Calculated properties

HSE12s gives a neutral missing Co atom (v_Co) in intermetallic MnCoPd6 (P4/mmm, #123) (32-atom supercell) a largest single-site spin moment (m_max) of 4.571 Bohr magnetons.

r2SCAN+rVV10 predicts that neutral interstitial O (O_i) in MnAg3P2O8 (P-1, #2) (42-atom supercell) has a largest single-site spin moment (m_max) of 3.458 Bohr magnetons.

HSE06+D3(BJ) predicts that Sn2V2S5Se3 (Pm, #6) has a largest single-site spin moment (m_max) of 1.405 Bohr magnetons.

HSE06 hybrid DFT predicts that the (0 0 1) tetragonal NbGdO4 surface (d_slab = 5.5 Å) has a largest single-site spin moment (m_max) of 6.912 Bohr magnetons.

PBEsol+U predicts that calcium manganese oxide (Ca2MnO4) (Cmce, #64) (remark: not the ground state) has a largest single-site spin moment (m_max) of 2.821 Bohr magnetons. In experiments on Ca2MnO4 (K2NiF4 type), the ordered moment is 2 μB (for Mn, neutron diffraction).

mBEEF gives PbMnTeO6 (P312, #149) (remark: not the ground state) a largest single-site spin moment (m_max) of 2.793 Bohr magnetons.

r2SCAN meta-GGA gives Cl substituting for Se (site 4 of 4) in VMo2NbSe8 (P-6m2) (1 in 24) a largest single-site spin moment (m_max) of 1.119 Bohr magnetons.

r2SCAN meta-GGA predicts that orthorhombic perovskite VLaO3 (remark: not the ground state) has a largest single-site spin moment (m_max) of 1.592 Bohr magnetons. Experiment gives VLaO3 (Pnma) an ordered moment of 1.3 μB (distorted perovskite, for V, neutron scattering).

HSE06 hybrid DFT gives Mn2Cu2Rb2TeS3 (C2, #5) (remark: not the ground state) a largest single-site spin moment (m_max) of 4.418 Bohr magnetons and an energy of mixing ΔE_mix (reference states: RbCuMnTe2 and RbCuMnS2, both in space group I-4m2) of 18.04 meV atom⁻¹.

DFT (PBEsol) gives Sb substituting for Cu in ilmenite-type CuVO3 (R-3) (1 in 8) (remark: doubtful: two programs disagree under PBEsol) a largest single-site spin moment (m_max) of 0.848 Bohr magnetons.

HSE06 hybrid DFT predicts that the (0 1 0) face of silver chromium gallium fluoride (Ag2CrGaF8) (Cmmm, #65) (d_slab = 7.6 Å) has a largest single-site spin moment (m_max) of 2.568 Bohr magnetons.

r2SCAN meta-GGA gives Mo substituting for Ge in post-perovskite MgGeO3 (Cmcm) (1 in 6) (remark: doubtful: differences from other cells or methods may come from unequal k-meshes, smearings or other settings) a largest single-site spin moment (m_max) of 1.209 Bohr magnetons.

HSE06 hybrid DFT predicts that strontium copper manganese selenide (SrCuMnSe3) (Cmcm, #63) has a largest single-site spin moment (m_max) of 4.417 Bohr magnetons.

r2SCAN meta-GGA gives calcium chromium selenide (CaCr2Se4) (P2/m, #10) a largest single-site spin moment (m_max) of 3.091 Bohr magnetons.

HSE06 hybrid DFT gives CdMn3Mg4S4Te4 (Cm, #8) a largest single-site spin moment (m_max) of 4.524 Bohr magnetons and an energy of mixing ΔE_mix (reference states: MgCdSTe and MgMnSTe, both in space group Pmc21) of -0.603 meV atom⁻¹.

r2SCAN meta-GGA gives the (100) surface of UVC2 (Pnma) (5.5 Å film) (remark: doubtful: differences from other cells or methods may come from unequal k-meshes, smearings or other settings) a largest single-site spin moment (m_max) of 1.789 Bohr magnetons.